At the r²SCAN level, CoCuAu8 (Cmmm) (remark: not the ground state) shows a net spin moment of 0.19 μB/atom. According to HSE, ZrPtCoAl (F-43m) (remark: not the ground state) has a net spin moment of 0.50 μB/atom. According to AM05, Pt2Mn3 (P4/mmm) (uniaxial strain ∥ [100]: +1%) (remark: not the ground state; doubtful) has a net spin moment of 1.80 μB/atom. At the LDA (VWN) level, MgNi2FeN (P4/mmm) shows a net spin moment of 0.29 μB/atom. According to HSE, MoLi2NaF6 (R-3) (uniaxial strain ∥ [0001]: -3%) has a net spin moment of 0.30 μB/atom. At the r²SCAN level, Ni2CuW (I-4m2) (at the lattice parameters of WPtNi2) shows a net spin moment of 0.00 μB/atom. According to PBEsol+SOC, GaGdO3 (R-3c) has a net spin moment of 1.39 μB/atom. At the TPSS level, AlFe (Imma) (P = 4 GPa) (remark: doubtful: the cells may differ in a second way, such as a distortion that only some of them made, so their differences needn't come from the stated change) shows a net spin moment of 0.80 μB/atom. According to LDA (VWN), NiRh2InC (P4/mmm) (at the lattice parameters of MgRh2NiC) has a net spin moment of 0.00 μB/atom. According to r²SCAN, BaCrNiAs2 (I-4m2) (at 12 GPa) has a net spin moment of 0.40 μB/atom. At the GGA-PBEsol level, L21 AlCo2Mn (+2.4% isotropic strain within the (111) plane) shows a net spin moment of 1.01 μB/atom. Experimentally, unstrained AlCo2Mn (Fm-3m) has a saturation moment per atom of 1.018 μB. At the LDA level, NiCo2FeB2 (Fmm2) shows a net spin moment of 0.64 μB/atom. At the WC level, Sc3MnIn2 (P4/mmm) shows a net spin moment of 0.15 μB/atom. At the GGA-PBEsol level, hexagonal CoMnGe (uniaxial strain ∥ [11-20]: -1.5%) shows a net spin moment of 0.92 μB/atom. Experiment gives unstrained CoMnGe (Ni2In type, P63/mmc) a saturation moment per atom of 0.92 μB. According to AM05, PdCo4Fe (P3m1) (at the lattice parameters of FeCo4Ni) has a net spin moment of 1.51 μB/atom. According to BEEF-vdW, ZnMn2Y (R3m) has a net spin moment of 0.00 μB/atom. At the r²SCAN level, Sn2Mn2Y (Fmmm) shows a net spin moment of 1.56 μB/atom. At the v2-sregTM level, Heusler SnCo2Sc shows a net spin moment of 0.26 μB/atom. When it is measured, the saturation moment per atom is 0.255 μB (at 4.2 or 5 K). According to HSE, SnPt2Co (P4/mmm) (at the lattice parameters of RhPt2Sn) (remark: doubtful: the run may have ended in a false, metastable or unconverged electronic or spin state) has a net spin moment of 0.45 μB/atom. According to GGA-PBEsol, NiPd5 (P-62m) (remark: doubtful: two programs disagree under PBEsol) has a net spin moment of 0.44 μB/atom. At the SCAN+rVV10 level, Eu2O2Se (P-3m1) (uniaxially strained by -3% along [11-20], zero transverse strain) shows a net spin moment of 2.40 μB/atom. At the GGA-PBEsol level, IrCoF6 (R-3) (P = 3 GPa) shows a net spin moment of 0.50 μB/atom. At the r²SCAN-L level, CoPdNi2 (P4/mmm) (remark: doubtful: the cell isn't fully relaxed) shows a net spin moment of 0.91 μB/atom. According to r²SCAN+SOC, Fe5Ge (P-3m1) has a net spin moment of 2.16 μB/atom. According to r²SCAN, 1T-VTe2 (shear strain of +4.5% between the [1-100] and [11-20] directions) has a net spin moment of 0.43 μB/atom. At the WC level, CoSrF6 (R-3m) shows a net spin moment of 0.12 μB/atom. At the WC level, Bi2Mn2Ca (P-3m1) (remark: not the ground state) shows a net spin moment of 1.86 μB/atom. At the LDA level, K2RbGd3S6 (C2/m) shows a net spin moment of 1.75 μB/atom. At the r²SCAN+rVV10 level, L12 Zn3Mn (remark: not the ground state) shows a net spin moment of 0.80 μB/atom. According to PBEsol+U+SOC, WMnBaO6 (P312) has a net spin moment of 0.33 μB/atom. At the r²SCAN level, Co4N (Pm-3m) (uniaxial strain ∥ [111]: +1%) shows a net spin moment of 1.35 μB/atom. At the PBEsol+SOC level, Mn2RuSi (Pmmm) (remark: doubtful) shows a net spin moment of 0.50 μB/atom.